First-principles data

Within DFT-HSE06, FeNbPt₂ (space group P4/mmm, No. 123) (with the lattice vectors of NbZnPt₂) (remark: without LO-TO splitting) is found to have a highest phonon wavenumber at q = 0 (without LO–TO splitting) of 202 cm⁻¹.

Ge₂PbSi₅ (space group R3m, No. 160) was studied in GFN1-xTB (tight binding), where its D(E) averaged from about 0.2 eV below to about 0.2 eV above E_F equals 0.221 states/eV per atom.

ordered CaSe₀.₂₅Te₀.₇₅ (space group Cmmm, No. 65) was studied in GAM, where its enthalpy of formation equals -1.31 eV per atom.

Within LDA (VWN), CsRb2At3 (space group P-3m1) (+0.5% biaxial strain in the (0001) plane) is found to have a calculated VBM–CBM gap of 2.75 eV.

Within DFT-PBEsol, zinc-blende Si₀.₅Ge₀.₅ (+3.6% [001] uniaxial strain, lateral dimensions fixed) is found to have a lowest optical-branch frequency at the BZ center (negative for an imaginary mode) of 393.8 cm⁻¹.

Br₆SrTh (space group C2/m, No. 12) was studied in r²SCAN+D3(BJ) (remark: doubtful), where its reciprocal of the direction-averaged inverse hole effective mass equals 2.455 m_e.

AlAs₂Ga₂P (space group I-4m2, No. 119) was studied in BLYP, where its calculated minimum direct band gap equals 1.268 eV.

Within DFT (LDA), Cd₃GeI₈ (space group R-3m, No. 166) (ε_biax = -0.5% in the (0001) plane) is found to have a calculated VBM–CBM gap of 1.50 eV.

Pb₂SSe₂Zn (space group Imm2, No. 44) was studied in AM05, where its calculated VBM–CBM gap equals 0.80 eV.

AgCuF₆ (space group R-3, No. 148) (under biaxial strain of +2.4% in the (11-20) plane, other dimensions fixed) was studied in DFT-HSE06, where its nearest-neighbor distance averaged over all atoms equals 1.904 Å, its d_min(F–first shell) equals 1.880 Å and its first-shell F bond distance (max.) equals 2.068 Å.

Cd₂S₂TeZn (space group Imm2, No. 44) was studied in DFT-PBEsol (remark: doubtful), where its reciprocal of the direction-averaged inverse hole effective mass equals 0.192 m_e.

La₂LuNi₂ (space group Cmmm, No. 65) was studied in DFT-PBEsol, where its K_0 equals 59 GPa.

V5Ni (space group Cmmm) was studied in DFT-PBEsol (remark: without LO-TO splitting), where its highest phonon wavenumber at q = 0 (without LO–TO splitting) equals 305 cm⁻¹.

B2PAs (space group P-4m2) was studied in DFT-PBEsol, where its calculated minimum direct band gap equals 1.225 eV.

CdIrSr₂ (space group Cm, No. 8) (ε_biax = +0.75% in the (001) plane) was studied in DFT-HSE06, where its lowest optical-branch frequency at the BZ center (negative for an imaginary mode) equals 77.07 cm⁻¹.

rutile-type O₂Zr was studied in AK13, where its calculated VBM–CBM gap equals 4.18 eV. Experiment gives O2Zr (phase not stated) a band gap of 5.7 eV (approximate).

Within rVV10, S₄Se₂Sn₃ (space group C2/m, No. 12) (-4.5% [010] uniaxial strain, lateral dimensions fixed) (remark: without LO-TO splitting) is found to have a highest phonon wavenumber at q = 0 (without LO–TO splitting) of 309 cm⁻¹.

AlBP₂ (space group R3m, No. 160) was studied in r²SCANh, where its calculated VBM–CBM gap equals 1.33 eV.

Within DFT-PBEsol, paramontroseite VO2 (space group Pnma) is found to have a volume per atom of 10.4 Å³/atom. As measured, it has a volume of 11.21 Å³/atom (diffraction).

Within PET-MAD-S 1.6 (machine-learned potential), Ag₂AsCuSe₄ (space group I-4, No. 82) is found to have a lowest optical-branch frequency at the BZ center (negative for an imaginary mode) of 16.88 cm⁻¹.

Within DFT-PBEsol, AsCs (space group Cmcm, No. 63) is found to have a volume per atom of 37.4 Å³/atom. As measured, AsCs (P-62m) has a volume of 37.44 Å³/atom (diffraction).

Within DFT-r2SCAN, Sc2ZnIn (space group P4/mmm) is found to have a D(E) averaged from about 0.4 eV below to about 0.4 eV above E_F of 0.620 states/eV per atom.

Within DFT (LDA), Ge₂MgSiY (space group P3m1, No. 156) is found to have a volume per atom of 20.5 Å³/atom.

CuPdSi₂ (space group P4/mmm, No. 123) was studied in DFT-HSE06 (remark: doubtful), where its avg. Fermi velocity v_F equals 9.236 10⁵ m/s.

BaZnIn (space group C2/m) was studied in DFT-PBEsol (remark: without LO-TO splitting), where its highest phonon wavenumber at q = 0 (without LO–TO splitting) equals 138 cm⁻¹.

BaHfO₉Sn₂Sr₂ (space group P3m1, No. 156) was studied in MACE-MPA-0 (machine-learned potential) (remark: without LO-TO splitting), where its highest phonon wavenumber at q = 0 (without LO–TO splitting) equals 764 cm⁻¹.

ordered GaAs₀.₇₅Sb₀.₂₅ (space group R3m, No. 160) was studied in B3LYP, where its calculated minimum direct band gap equals 0.581 eV. In experiments on GaAs0.75Sb0.25 (alloy, F-43m), the band gap is 1.08 eV (film, 300 K, photoemission).

ordered ReSTe₀.₇₅Se₀.₂₅ (space group R3m, No. 160) (ε_biax = -0.5% in the (0001) plane) was studied in rMS-RPBEl, where its volume per atom equals 20.9 Å³/atom.

Within DFT-r2SCAN, tetragonal BaO₂ (-3% strain applied along the [100] axis) is found to have a strain energy per atom of 5.078 meV atom⁻¹ and a uniaxial stress (tension positive) of -3.079 GPa.

Ca₂F₆Hg (space group Immm, No. 71) (ε_biax = -1.2% in the (001) plane) was studied in DFT-r2SCAN, where its calculated VBM–CBM gap equals 3.64 eV.

MoS₃SeV (space group P1, No. 1) was studied in r²SCAN+D3(BJ), where its D(E) averaged from about 0.4 eV below to about 0.4 eV above E_F equals 0.525 states/eV per atom and its highest phonon frequency at q = 0 for the cell used in the calculation equals 418.3 cm⁻¹.

Within HISS, 2H-SZn is found to have a lowest optical-branch frequency at the BZ center (negative for an imaginary mode) of 75.89 cm⁻¹.